Computed values

sulphur dioxide [P4_2/mbc, tetragonal]
functional: HSE06+D3(BJ)
calculated Eg^dir: 6.114 eV

magnesium cyanamide [P6_3/mmc, hexagonal], at a pressure of 4.5 GPa
functional: rSCAN
calculated Eg^dir: 4.528 eV

polar orthorhombic zirconium dioxide, (010)-plane biaxial strain: +1%
functional: rVV10
calculated Eg^dir: 3.961 eV
measured: unstrained ZrO2 (monoclinic, P21/c): smallest direct gap 5.3 eV (electron energy loss spectroscopy)

Cd3STe2 [P3m1, trigonal]
functional: r2SCAN
calculated Eg^dir: 0.584 eV